* HfFeSb in F-43m: r²SCAN maximum local moment m$_{max}$ 1.52 μ_B, magnetisation μ$_{0M}$ 0.20 T, magnitude of the spin polarization at the Fermi level 100 %, FM stabilisation energy against the most favourable competing order 18 meV per magnetic atom
* Bi2MgMnO6 in R3: r2SCAN+U maximum local moment m$_{max}$ 2.59 μ_B, magnetisation μ$_{0M}$ 0.00 T, FM stabilisation energy against the most favourable competing order -2 meV per magnetic atom
* Mn4Al5Cr3O16 in P2: r²SCAN maximum local moment m$_{max}$ 3.95 μ_B, magnetisation μ$_{0M}$ 0.04 T, FM stabilisation energy against the most favourable competing order -39 meV per magnetic atom
* Fe$_2$VS$_4$ in Cc: r2SCAN+rVV10 maximum local moment m$_{max}$ 3.42 μ_B, magnetisation μ$_{0M}$ 0.00 T, FM stabilisation energy against the most favourable competing order -198 meV per magnetic atom
* Mn$_2$VF$_6$ in P$\bar{3}$1m: r²SCAN maximum local moment m$_{max}$ 4.23 μ_B, magnetisation μ$_{0M}$ 0.73 T, FM stabilisation energy against the most favourable competing order -17 meV per magnetic atom
* MgCrO2 in C2/m: r2SCAN+U maximum local moment m$_{max}$ 3.00 μ_B, magnetisation μ$_{0M}$ 0.00 T, FM stabilisation energy against the most favourable competing order -164.2 meV per magnetic atom
* MnPO4 in C2/c: r2SCAN+U maximum local moment m$_{max}$ 3.32 μ_B, magnetisation μ$_{0M}$ 0.70 T, FM stabilisation energy against the most favourable competing order 5 meV per magnetic atom
* BiCrO$_3$ in I$\bar{4}$2d: r2SCAN+U maximum local moment m$_{max}$ 2.05 μ_B, magnetisation μ$_{0M}$ 0.42 T, magnitude of the spin polarization at the Fermi level 83 %, FM stabilisation energy against the most favourable competing order 76 meV per magnetic atom [experimental value: BiCrO3 (C2/c): saturation moment per atom = 0.01 μB (in a saturating field, approximate weak net moment of antiferromagnet, below 120 K); BiCrO3 (monoclinic distorted perovskite, C2/c): ordered moment = 2.55 μB (powder, for Cr, neutron diffraction)]
* Mn$_3$Ni$_6$Tl in I4/mmm: r2SCAN+rVV10 maximum local moment m$_{max}$ 3.49 μ_B, magnetisation μ$_{0M}$ 0.00 T, magnitude of the spin polarization at the Fermi level 0.0 %, FM stabilisation energy against the most favourable competing order -114 meV per magnetic atom
* GdMgTl$_2$ in P4/mmm: r²SCAN maximum local moment m$_{max}$ 7.30 μ_B, magnetisation μ$_{0M}$ 0.00 T, magnitude of the spin polarization at the Fermi level 0.0 %, FM stabilisation energy against the most favourable competing order -49 meV per magnetic atom
* CuH$_2$F$_4$ in P2$_1$/c: r²SCAN maximum local moment m$_{max}$ 0.78 μ_B, magnetisation μ$_{0M}$ 0.00 T, FM stabilisation energy against the most favourable competing order -7 meV per magnetic atom
* LiMnSbO4 in Imma: r2SCAN+U maximum local moment m$_{max}$ 4.03 μ_B, magnetisation μ$_{0M}$ 0.00 T, FM stabilisation energy against the most favourable competing order -19 meV per magnetic atom
* Cu$_4$NiO$_5$ in Pmmn: r²SCAN maximum local moment m$_{max}$ 1.57 μ_B, magnetisation μ$_{0M}$ 0.00 T, FM stabilisation energy against the most favourable competing order -94 meV per magnetic atom
* LaCuO in I4/mmm: GGA-PBE maximum local moment m$_{max}$ 0.04 μ_B, magnetisation μ$_{0M}$ 0.04 T, magnitude of the spin polarization at the Fermi level 7 %
* EuW$_2$B$_6$ in Immm: GGA-PBE maximum local moment m$_{max}$ 6.48 μ_B, magnetisation μ$_{0M}$ 0.78 T, magnitude of the spin polarization at the Fermi level 24 %, FM stabilisation energy against the most favourable competing order 11 meV per magnetic atom
* MnTiSe$_2$ in P$\bar{3}$m1: r²SCAN maximum local moment m$_{max}$ 4.26 μ_B, magnetisation μ$_{0M}$ 0.00 T, FM stabilisation energy against the most favourable competing order -113 meV per magnetic atom
* UCu2Ge2 in I4/mmm: r²SCAN maximum local moment m$_{max}$ 2.51 μ_B, magnetisation μ$_{0M}$ 0.00 T, magnitude of the spin polarization at the Fermi level 0.0 %, FM stabilisation energy against the most favourable competing order -10 meV per magnetic atom [experimental value: ordered moment = 1.6 μB (ThCr2Si2 type, for U), saturation moment per atom = 0.176 μB]
* Sr$_2$Cr$_3$NiAs$_4$ in C2/m: r²SCAN maximum local moment m$_{max}$ 3.05 μ_B, magnetisation μ$_{0M}$ 0.00 T, magnitude of the spin polarization at the Fermi level 0.0 %, FM stabilisation energy against the most favourable competing order -100 meV per magnetic atom
* LiNiI$_3$ in P6$_3$22: r2SCAN+rVV10 maximum local moment m$_{max}$ 1.42 μ_B, magnetisation μ$_{0M}$ 0.00 T, FM stabilisation energy against the most favourable competing order -18 meV per magnetic atom
* Fe$_3$O$_4$ in C2/m: HSE maximum local moment m$_{max}$ 3.98 μ_B, magnetisation μ$_{0M}$ 0.62 T, FM stabilisation energy against the most favourable competing order -178 meV per magnetic atom [experimental value: Fe3O4 (Fd-3m): ordered moment = 3.82 μB (single crystal, for Fe, 298 K, A (tetrahedral) site, 1.2% Ti, room temperature uncertain); Fe3O4 (magnetite, Fd-3m): saturation magnetisation = 0.603 T (298 K)]
* LaBr in P$\bar{3}$m1: vdW-DF-cx (remark: the magnetic order is undecided) maximum local moment m$_{max}$ 0.28 μ_B, magnetisation μ$_{0M}$ 0.14 T, magnitude of the spin polarization at the Fermi level 44 %, FM stabilisation energy against the most favourable competing order 0.0 meV per magnetic atom
* RbFeW$_2$O$_8$ in P$\bar{3}$m1: r²SCAN maximum local moment m$_{max}$ 3.97 μ_B, magnetisation μ$_{0M}$ 0.00 T, FM stabilisation energy against the most favourable competing order -4 meV per magnetic atom
* LiWO$_3$ in Cc: r2SCAN+U (remark: the magnetic order is undecided) maximum local moment m$_{max}$ 0.48 μ_B, magnetisation μ$_{0M}$ 0.23 T, magnitude of the spin polarization at the Fermi level 100 %, FM stabilisation energy against the most favourable competing order 3 meV per magnetic atom
* Al$_2$TiVO$_6$ in R$\bar{3}$: r²SCAN maximum local moment m$_{max}$ 1.77 μ_B, magnetisation μ$_{0M}$ 0.00 T, FM stabilisation energy against the most favourable competing order -334 meV per magnetic atom
* Ca$_2$CoFeO$_6$ in P2$_1$/c: GGA-PBE maximum local moment m$_{max}$ 2.36 μ_B, magnetisation μ$_{0M}$ 0.50 T, magnitude of the spin polarization at the Fermi level 48 %, FM stabilisation energy against the most favourable competing order 4.5 meV per magnetic atom
* KFeO$_2$ in R32: r2SCAN+U maximum local moment m$_{max}$ 3.72 μ_B, magnetisation μ$_{0M}$ 0.00 T, FM stabilisation energy against the most favourable competing order -250 meV per magnetic atom [experimental value: KFeO2 (Pbca): ordered moment = 3.91 μB (for Fe, neutron powder diffraction)]
* AuCu3-type GdSn$_3$: r²SCAN maximum local moment m$_{max}$ 7.13 μ_B, magnetisation μ$_{0M}$ 0.00 T, magnitude of the spin polarization at the Fermi level 0.0 %, FM stabilisation energy against the most favourable competing order -27 meV per magnetic atom
* TiVCoB2 in Cmmm: r²SCAN maximum local moment m$_{max}$ 1.58 μ_B, magnetisation μ$_{0M}$ 0.44 T, magnitude of the spin polarization at the Fermi level 53 %, FM stabilisation energy against the most favourable competing order 44 meV per magnetic atom
* cobaltkieserite (CoSO$_4$·H$_2$O): r²SCAN maximum local moment m$_{max}$ 2.59 μ_B, magnetisation μ$_{0M}$ 0.00 T, FM stabilisation energy against the most favourable competing order -10 meV per magnetic atom
* Na3Li4Cu2Cl11 in P-1: r²SCAN (remark: the magnetic order is undecided) maximum local moment m$_{max}$ 0.58 μ_B, magnetisation μ$_{0M}$ 0.05 T, FM stabilisation energy against the most favourable competing order 0.0 meV per magnetic atom
* CaCrCl4 in P-1: r2SCAN+rVV10 maximum local moment m$_{max}$ 3.42 μ_B, magnetisation μ$_{0M}$ 0.00 T, FM stabilisation energy against the most favourable competing order -6 meV per magnetic atom
* CuBrCl$_8$ in P$\bar{1}$: GGA-PBE maximum local moment m$_{max}$ 0.63 μ_B, magnetisation μ$_{0M}$ 0.00 T, FM stabilisation energy against the most favourable competing order -11 meV per magnetic atom